Simulation summary

Y2ZnSb (space group Amm2)
functional: HSE06
remark: doubtful: it includes the strain energy of another functional's geometry
enthalpy of formation: -0.87 eV per atom

Ni2Co3 (space group R-3m)
functional: MACE-MPA-0 (machine-learned potential)
remark: without LO-TO splitting
ω_max(Γ): 255 cm^-1

ScK2CsP2O8 (space group #164)
functional: HSE12
remark: without LO-TO splitting
ω_max(Γ): 1186 cm^-1

cesium dititanate (Cs2Ti2O5) (space group #12)
functional: r2SCAN+D3(BJ)
remark: doubtful
hole effective mass (harmonic mean over directions): 4.306 m_0

intermetallic LaYCu2 (space group #123)
functional: HISS+SOC
remark: doubtful
mean magnitude of the group velocity on the Fermi surface: 6.001 10⁵ m/s

intermetallic AgAl7 (space group #65)
functional: BEEF-vdW
atomic volume: 16.6 Å^3/atom

Ba2LiNS (space group #123)
functional: PBEsol
near-Fermi-level density of states (DOS, window half-width ≈ 0.2 eV): 0.179 states/eV per atom
shear modulus (VRH average): 29.20 GPa
E_Hill: 73.25 GPa
elastic stiffness constant C11: 109.7 GPa
elastic stiffness constant C12: 40.02 GPa
elastic stiffness constant C13: 16.40 GPa

strontium gold antimonide SrAuSb (space group #187), uniaxially strained by -1.6% along [11-20]
functional: PBEsol
near-Fermi-level density of states (DOS, window half-width ≈ 0.2 eV): 0.218 states/eV per atom
total energy per atom referenced to zero strain: 2.306 meV atom⁻¹
uniaxial stress (+ tensile, − compressive): -1.517 GPa

V3TaSi2C2 (space group #156)
functional: MACE-MPA-0 (machine-learned potential)
elastic stiffness constant C44: 142.6 GPa
νH: 0.275
longitudinal sound speed in the polycrystalline material: 6.954 km s⁻¹
transverse acoustic velocity vT in polycrystalline form: 3.873 km s⁻¹
θD from elastic constants: 561.3 K

lonsdaleite silicon, applied [1-100]–[0001] shear of +4.5%
functional: HSE06
remark: without LO-TO splitting
ω_max(Γ): 524 cm^-1
lab value: unstrained Si (4-layer polytype, P63/mmc): highest zone-centre phonon = 516 cm⁻¹ (powder, Raman at room temperature)

K6B2Sb2AsP (space group #1)
functional: r2SCAN
mass per unit volume: 2.489 g/cm3
mean NN distance: 2.572 angstrom
unit-cell parameter a: 6.816 angstrom
length of lattice vector b: 6.824 angstrom
unit cell dimension c: 9.368 angstrom
mean nearest-neighbour distance of P: 1.748 angstrom

cadmium telluride (CdTe), applied [001]–[110] shear of +4.5%
functional: MN15
calculated lowest direct bandgap: 2.287 eV
total energy per atom referenced to zero strain: 3.915 meV atom⁻¹
shear stress τ: 0.816 GPa
lab value: unstrained CdTe (sphalerite, F-43m): band gap = 1.5 eV (at Γ)

reidite (zirconium silicate) (space group #88), at 10 GPa
functional: PBEsol
calculated lowest direct bandgap: 4.449 eV

intermetallic RuIn3 (space group #136), +2.4% strain along [110], no Poisson relaxation
functional: r2SCAN
mean NN distance: 2.692 angstrom
smallest first-neighbour distance of indium: 2.658 angstrom
maximum distance from In to its first-shell neighbors: 2.804 angstrom

Hf2N2S (space group P63/mmc)
functional: LDA
electron effective mass m*: 0.44 m_0

intermetallic LiScPtSn (space group #216)
functional: rMS-RPBEl
electron effective mass m*: 1.42 m_0

Mg2NiAu (space group Fm-3m)
functional: PBEsol
frequency of the lowest Γ-point optical mode (negative values denote imaginary frequencies): 97.41 cm^-1
EPC constant λ: 0.315
electron MFP at 300 K: 15.59 nm

intermetallic Ru4Al3In9 (space group #1)
functional: HSE06
calculated energy band gap: 0.22 eV

AgAsCO (space group P21/m)
functional: HSE06+D3(BJ)
enthalpy of formation: 0.07 eV per atom

niobium nickel germanide NbNiGe (space group #139)
functional: HSE06
near-Fermi-level density of states (DOS, window half-width ≈ 0.2 eV): 0.522 states/eV per atom

rubidium magnesium iodide Rb2MgI4 (space group #139)
functional: LAK
hole effective mass (harmonic mean over directions): 1.395 m_0

TaNb2Sb3 (space group Imm2)
functional: r2SCAN
atomic volume: 21.2 Å^3/atom

C15 TaCo2 (space group Fd-3m)
functional: r2SCAN
magnetic moment: 1.04 μB per atom

wurtzite cadmium selenide (space group #186), at 4 GPa
functional: PBEsol
K0: 70 GPa
lab value: CdSe (P63mc) at ambient pressure: bulk modulus = 53 GPa